Pd3PtAl3Ge in #146 (+0.8% biaxial strain in the (0001) plane) was studied in PET-OMAD-S (machine-learned potential), where its strain energy per atom equals 1.372 meV/atom and its average in-plane normal stress (+ tensile, − compressive) equals 1.889 GPa.

Within DFT-r2SCAN, TiTaAl2 in #12 (-1.5% uniaxial strain along [010]) is found to have a density of electronic states g(E) within roughly 0.4 eV on either side of the Fermi level of 0.571 states/eV per atom.

Within DFT-PBE, KCuInS3 in #44 is found to have a crystal density of 3.908 g/cc, a mean nearest-neighbor separation of 2.445 Å, a lattice constant a of 3.890 Å, a unit cell dimension b of 4.770 Å, a lattice constant c of 14.36 Å and a mean distance d_avg of the 7 nearest atoms from the K site of 3.084 Å.

Within PET-OMAD-S (machine-learned potential), Cu in Fm-3m (+1% biaxial strain in the (001) plane) is found to have an average volume per atom of 11 Å^3/atom. Experimentally, unstrained Cu (Fm-3m) has a volume of 11.83 Å³/atom (diffraction).